Simulation summary

crystal & space group & system & measured & functional & remark & cell volume per atom [Å^3/atom] \\
\hline
Rb$_2$CdPbTe$_4$ & No. 132 & - & - & PET-OMat-S (machine-learned potential) & - & 38 \\
α-Zn$_2$V$_2$O$_7$ & - & - & Zn2V2O7 (C2/m): volume 12.71 Å³/atom (diffraction) & DFT-HSE06 & - & 13 \\
Ba$_2$UPbO$_6$ & No. 225 & - & - & PBEsol+U & - & 18 \\
CsZn2I5 & C2 & - & - & PET-OMat-S (machine-learned potential) & - & 46 \\
ZrS$_3$ & No. 63 & - & - & HSE06+D3 & - & 21 \\
TaW4Co4 & I4/mmm & - & - & DFT-PBEsol & - & 13 \\
CsIF$_2$ & No. 194 & - & - & BLYP & - & 36 \\
rock-salt PbSe & - & at p = 2 GPa & PbSe (Fm-3m) at ambient pressure: volume 28.67 Å³/atom (298 K, diffraction) & DFT-HSE06 & - & 28 \\
GaAlSe$_2$ & No. 187 & - & - & PET-OMAD-S+D3(BJ) (machine-learned potential) & - & 23 \\
MoCo$_3$Pt$_2$Ni$_2$ & No. 115 & at p = 4 GPa & - & MACE-MPA-0 (machine-learned potential) & - & 13 \\
C$_{56}$H$_{62}$Si$_2$ & No. 2 & - & volume 9.25 Å³/atom (100 K, diffraction) & rVV10 & - & 9 \\
Ti$_{12}$CO$_3$N$_2$ & No. 35 & at p = 5 GPa & - & r2SCAN+rVV10 & - & 12 \\
Zr$_2$TiCo$_3$Cu$_6$ & No. 65 & - & - & DFT-r2SCAN & - & 13 \\
VSn2TaO8 & Immm & - & - & r2SCAN+rVV10 & - & 12 \\
Sb$_2$S$_3$ & No. 167 & - & Sb2S3 (Pnma): volume 24.25 Å³/atom (diffraction) & r2SCANh & doubtful: it relaxed to a cell whose proportions differ from the given one's by over 8% & 28 \\
V$_2$FePt$_9$ & No. 123 & - & - & PET-OMat-S (machine-learned potential) & - & 15 \\
V$_2$Ru$_3$Ir$_3$ & No. 166 & - & - & DFT-r2SCAN & - & 14 \\
H4CuO2F2 & C2/m & - & - & LDA+U & - & 8 \\
Li$_{10}$SiP$_2$Se$_{12}$ & No. 105 & - & - & DFT-HSE06 & - & 22 \\
Ag8Sn & I4/mmm & - & - & SOGGA11 & - & 19 \\
Si$_3$GeC$_2$ & No. 36 & uniaxially strained by +1% along [100] & - & DFT-HSE06 & - & 13 \\
BC8 Si & - & uniaxially strained by +1.5% along [110] & unstrained Si (Ia-3): volume 18.26 Å³/atom (diffraction) & DFT-HSE06 & - & 18 \\
In$_3$AuSb$_4$ & No. 123 & - & - & MS-B86bl & - & 27 \\
RuPd4IrSi3 & Amm2 & - & - & DFT-PBEsol & - & 14 \\